{"compound": "Ti₃RuAl₂", "space_group": "P4/mmm, tetragonal", "method": "DFT-PBEsol", "remark": "without LO-TO splitting", "ω_max(Γ) [cm^-1]": 327}
{"compound": "TiNbMo", "space_group": "Imma, orthorhombic", "method": "DFT-PBEsol", "remark": "without LO-TO splitting", "ω_max(Γ) [cm^-1]": 356}
{"compound": "Ca₂ZnC₃N₆", "space_group": "C2/m, monoclinic", "system": "at 16 GPa", "method": "DFT-r2SCAN", "remark": "without LO-TO splitting", "ω_max(Γ) [cm^-1]": 2179}
{"compound": "Sr2SeH2", "space_group": "I4/mmm", "method": "DFT-r2SCAN", "remark": "without LO-TO splitting", "ω_max(Γ) [cm^-1]": 959}
{"compound": "Rb₂HgGeSe₄", "space_group": "I-42m, tetragonal", "system": "-1.5% biaxial strain in the (100) plane, other dimensions held", "method": "DFT-r2SCAN", "remark": "without LO-TO splitting", "ω_max(Γ) [cm^-1]": 270}
{"compound": "Ti₂CuIn", "space_group": "P4/mmm, tetragonal", "method": "DFT-PBEsol", "remark": "without LO-TO splitting", "ω_max(Γ) [cm^-1]": 293}
{"compound": "L12 TiNi₃", "method": "EAM (force field)", "remark": "without LO-TO splitting", "ω_max(Γ) [cm^-1]": 339}
{"compound": "Zr2Zn2GaSn", "space_group": "P-6m2", "method": "PET-OMAD-S (machine-learned potential)", "remark": "without LO-TO splitting", "ω_max(Γ) [cm^-1]": 251}
{"compound": "ordered Si₀.₅Sn₀.₅", "space_group": "P6₃mc, hexagonal", "system": "-1.5% biaxial strain in the (0001) plane", "method": "DFT-HSE06", "remark": "without LO-TO splitting", "ω_max(Γ) [cm^-1]": 367}
{"compound": "Ni4InGe3", "space_group": "Im-3m", "method": "DFT-HSE06", "remark": "without LO-TO splitting", "ω_max(Γ) [cm^-1]": 245}
{"compound": "SrCu₂Al₃", "space_group": "P6/mmm, hexagonal", "method": "SevenNet-l3i5 (machine-learned potential)", "remark": "without LO-TO splitting", "ω_max(Γ) [cm^-1]": 334}
{"compound": "TiMoGeC₃", "space_group": "P3m1, trigonal", "system": "-1.6% biaxial strain in the (0001) plane", "method": "PET-MAD-S 1.6 (machine-learned potential)", "remark": "without LO-TO splitting", "ω_max(Γ) [cm^-1]": 757}
{"compound": "Cu2HgTiSSe3", "space_group": "Cm", "system": "+1.5% shear strain between [001] and [010]", "method": "DFT-r2SCAN", "remark": "without LO-TO splitting", "ω_max(Γ) [cm^-1]": 391}
{"compound": "CdAs2", "space_group": "I4122", "method": "PET-OMAD-S (machine-learned potential)", "remark": "without LO-TO splitting", "ω_max(Γ) [cm^-1]": 247}
{"compound": "Na₃TeO₃F₃", "space_group": "R3, rhombohedral", "system": "at 12 GPa", "method": "DFT-r2SCAN", "remark": "without LO-TO splitting", "ω_max(Γ) [cm^-1]": 855}
{"compound": "Sc2Co3Pt", "space_group": "R-3m", "method": "SevenNet-l3i5 (machine-learned potential)", "remark": "without LO-TO splitting", "ω_max(Γ) [cm^-1]": 288}
{"compound": "Cs₂SI₄", "space_group": "I4/mmm, tetragonal", "method": "DFT-r2SCAN", "remark": "without LO-TO splitting", "ω_max(Γ) [cm^-1]": 181}
{"compound": "Rh2PtSn", "space_group": "P4/mmm", "method": "N12", "remark": "without LO-TO splitting", "ω_max(Γ) [cm^-1]": 211}
{"compound": "BaCu₂HfS₄", "space_group": "I222, orthorhombic", "system": "+1.2% uniaxial strain along [100]", "method": "DFT-r2SCAN", "remark": "without LO-TO splitting", "ω_max(Γ) [cm^-1]": 359}
{"compound": "MgIn₂SnN₄", "space_group": "I-42m, tetragonal", "system": "on the lattice of MgGa2SnN4", "method": "HSE12s", "remark": "without LO-TO splitting", "ω_max(Γ) [cm^-1]": 794}
{"compound": "cubic CsHgCl₃", "space_group": "Pm-3m, cubic", "method": "DFT-PBEsol", "remark": "without LO-TO splitting", "ω_max(Γ) [cm^-1]": 222}
{"compound": "CO₂", "space_group": "R-3c, rhombohedral", "method": "rVV10", "remark": "without LO-TO splitting", "ω_max(Γ) [cm^-1]": 2312, "expt.": "CO2 (alpha-CO2 (cubic), Pa-3): highest zone-centre phonon = 2344 cm⁻¹ (film, 65 K, infrared transmission spectroscopy)"}
{"compound": "ordered Mg₀.₂₅Cd₀.₂₅Zn₀.₅Te", "space_group": "P-4m2, tetragonal", "method": "DFT-r2SCAN", "remark": "without LO-TO splitting", "ω_max(Γ) [cm^-1]": 285}
{"compound": "Sr2CuAg", "space_group": "P4/mmm", "method": "DFT-PBEsol", "remark": "without LO-TO splitting", "ω_max(Γ) [cm^-1]": 129}
{"compound": "beta-CoGa", "system": "+4.5% shear strain between [001] and [110]", "method": "DFT-PBEsol", "remark": "without LO-TO splitting", "ω_max(Γ) [cm^-1]": 274}
{"compound": "Zr₄CN₃", "space_group": "R-3m, rhombohedral", "system": "+4.5% shear strain between [0001] and [1-100]", "method": "PET-MAD-S 1.6 (machine-learned potential)", "remark": "without LO-TO splitting", "ω_max(Γ) [cm^-1]": 577}
{"compound": "Ba2AlAsO6", "space_group": "Fm-3m", "method": "DFT-r2SCAN", "remark": "without LO-TO splitting", "ω_max(Γ) [cm^-1]": 670}
{"compound": "MgCu₂Ga", "space_group": "P4/mmm, tetragonal", "method": "DFT-HSE06", "remark": "without LO-TO splitting", "ω_max(Γ) [cm^-1]": 287}
{"compound": "NaZnTeH", "space_group": "R-3m, rhombohedral", "method": "DFT-r2SCAN", "remark": "without LO-TO splitting", "ω_max(Γ) [cm^-1]": 1681}
{"compound": "TaRh₂B₄", "space_group": "Immm, orthorhombic", "system": "+1.5% uniaxial strain along [001]", "method": "SevenNet-0 (machine-learned potential)", "remark": "doubtful: it relaxed to a cell whose proportions differ from the given one's by over 8%; without LO-TO splitting", "ω_max(Γ) [cm^-1]": 595}
{"compound": "PtGe2", "space_group": "Pnnm", "method": "DFT-HSE06", "remark": "without LO-TO splitting", "ω_max(Γ) [cm^-1]": 261}
{"compound": "HfSiS₄", "space_group": "I4₁/amd, tetragonal", "method": "DFT-r2SCAN", "remark": "without LO-TO splitting", "ω_max(Γ) [cm^-1]": 586}